Computed values

We ran SevenNet-l3i5 (machine-learned potential) on Pd2AgSn2 in P3m1 and found that its volume is 20.1 Å^3/atom.
We ran rigid-ion Morse (force field) on GeSi3O8 in C2/m, No. 12 (+3% equibiaxial strain in (100)) and found that its volume is 8.9 Å^3/atom.
We ran PBE on SnGe2SiO8 in Pmmm, No. 47 (-1% [010] uniaxial strain) and found that its volume is 10.0 Å^3/atom.
In the lab, K4HgP2 (R-3m) shows a volume of 35.78 Å³/atom (diffraction). We ran r2SCAN on K4HgP2 in R-3m and found that its volume is 35.7 Å^3/atom.
We ran PBE+D3(BJ) on AuIn2Bi2 in I4mm, No. 107 and found that its volume is 25.9 Å^3/atom.
When In3Al5N8 in P3m1, No. 156 (+4.5% [0001] uniaxial strain) is calculated with PBEsol, the volume is 12.6 Å^3/atom.
When CdHgZn2S4 in P3m1, No. 156 (P3m1 configuration, 10% heteroatomic pairs) is calculated with r2SCAN, the volume is 22.5 Å^3/atom.
When HfSn3S2Se6 in P3m1 (+0.8% biaxial strain in the (0001) plane) is calculated with LDA, the volume is 24.1 Å^3/atom.
When SiGe in Fm-3m, No. 225 is calculated with GFN1-xTB (tight binding), the volume is 18.4 Å^3/atom.
We ran PBE+D3(BJ) on Al2NP in P-4m2, No. 115 and found that its volume is 14.7 Å^3/atom.
We ran r2SCAN on NiPt in P-6m2, No. 187 and found that its volume is 13.3 Å^3/atom.
We ran MACE-MPA-0 (machine-learned potential) on MnFeTe2 in P-3m1, No. 164 (-1% equibiaxial strain in (0001)) and found that its volume is 20.5 Å^3/atom.